| formula | space group | system | theory | remark | result | experimental value |
|---|---|---|---|---|---|---|
| trigonal B1 Ga1 P2 | P3m1, no. 156 | - | DFT (PBE) | without LO-TO splitting | highest zone-center phonon frequency 696 cm-1 | - |
| rhombohedral C5 Si4 Sn1 | R3m, no. 160 | 6 GPa | PBE0+D3(BJ)-ATM | - | calculated band gap 2.6 eV | - |
| hcp Cd | - | 4.5 GPa | PW91 | doubtful: the cell may not be fully relaxed | density of states within about 0.2 eV of the Fermi level 0.294 states/eV per atom; mean Fermi velocity 11.40 10⁵ m/s | - |
| Hf2ZrO6 | P-3m1 | at 15 GPa | DFT (PBE) | - | volume 10 Å³/atom | - |
| Ti3VC2N2 | Cm | -3.6% biaxial strain in the (001) plane | optB88-vdW | - | calculated band gap 0.0 eV | - |
| tetragonal Hf1 O6 Ru1 Sn2 | P4/mmm, no. 123 | - | r2SCAN meta-GGA | - | density of states within about 0.2 eV of the Fermi level 0.225 states/eV per atom; spin polarisation near the Fermi level -84.78 %; largest spin moment on one atom 1.433 μB | - |
| cubic As2 Zn3 | Pn-3m, no. 224 | - | r2SCAN meta-GGA | - | density 5.720 g/cm³; mean distance to the nearest neighbour 2.536 Å; lattice constant a 5.857 Å; mean distance from the As site to its 6 nearest neighbours 2.536 Å | a = 5.81 Å (diffraction); As2 Zn3 (phase not stated): density 5.528 g/cm³ (298 K) |
| SiC3 | P-4m2 | - | DFT (PBE) | - | elastic constant C33 661.7 GPa; elastic constant C44 301.0 GPa; Poisson's ratio (Hill average) 0.141; Vickers hardness (empirical estimate) 39.27 GPa; longitudinal speed of sound in a polycrystal 13.74 km/s; transverse speed of sound in a polycrystal 8.883 km/s | - |
| monoclinic Ge1 N4 Si2 | P21/m, no. 11 | (001) biaxial strain, ε = -1.5% | DFT (PBEsol) | - | mean electron effective mass 0.44 m_e | - |
| tetragonal Al5 Ni1 | P4/mmm, no. 123 | - | DFT (PBE) | - | resistivity times mean free path, ρλ (along c) 11.03 10⁻¹⁶ Ω m² | - |
| cubic Co1 Pd1 | Pm-3m, no. 221 | - | rSCAN | doubtful: it includes the strain energy of another functional's geometry | energy relative to the P-6m2 structure 17.17 meV/atom | - |
| rhombohedral Ge5 Si4 Sn1 | R3m, no. 160 | - | DFT (PBE) | - | volume 24 Å³/atom | - |